Simulation summary

TlLu2AsSe2 in P-3m1 was studied in DFT-r2SCAN, where its computed direct gap E_g^dir equals 1.92 eV. Within DFT-HSE06, bismuth telluride chloride in P6_3mc is found to have a computed direct gap E_g^dir of 1.87 eV. In the lab, BiTeCl (P63mc) shows a band gap of 0.7 eV (polar hexagonal layered, optical spectroscopy).